ScRu2Al10 in Cmcm by r2SCAN => unscreened Drude plasma frequency ħω_p 2.24 eV, minimum Drude plasma frequency over polarization directions 1.93 eV, lowest plasmon energy 17.43 eV, total solar absorptance of an opaque surface 43 %, VLT (10 nm film) 17 %, bandwidth of hyperbolic dispersion 0.00 eV
orthorhombic LaClF2 in Cmcm by r2SCAN => electron m* (∥ b) 18 m_e, electron effective mass along c 46 m_e
Mg3HgTe4 in P-43m by r2SCAN+rVV10 => principal EFG component Vzz at the Mg site -0.13 ×10²¹ V/m², Mg-site field-gradient asymmetry parameter 0.00, magnitude of e²qQ/h at the Mg site 0.623 MHz, highest nuclear quadrupole resonance frequency of magnesium 0.187 MHz, principal EFG component Vzz at the Hg site 0.00 ×10²¹ V/m², principal EFG component Vzz at the Te site 17.5 ×10²¹ V/m²
triclinic Yb2CoOsO6 in P-1 by r2SCAN+U => density of states at the Fermi level 0.96 per eV per atom
rhombohedral Cs6CdF8 in R-3 by r2SCAN shifted to the HSE06 gap => n∞ 1.54, ε∞ 2.37, refractive index at 589 nm 1.55, long-wavelength birefringence 0.003, birefringence at a wavelength of 589 nm 0.003, Abbe value 72
trigonal barium silicide in P-3m1 by r2SCAN (remark: metallic, and in good metals electrons carry most of the heat) => electron thermal conductivity ke at room temperature (WF law) 23 W/mK, bulk-to-shear modulus ratio 1.31, longitudinal sound velocity 5.14 km s⁻¹, shear wave velocity 3.16 km s⁻¹, average speed of sound 3.49 km s⁻¹, TD 353 K, minimal lattice thermal conductivity (k_min) 0.74 W/mK; vs measured: BaSi2 (Pnma): longitudinal speed of sound 4.1 km/s (measured sound velocity), Debye temperature 260 K
hexagonal Gd3WO6Cl3 in P63/m by r2SCAN => atomic volume 14.7 Å^3/atom
orthorhombic SrZnAl in Cmce by r2SCAN => VLT (10 nm film) 61 %, bandwidth of hyperbolic dispersion 0.00 eV, average interband ε₂ between 800 and 2500 nm 36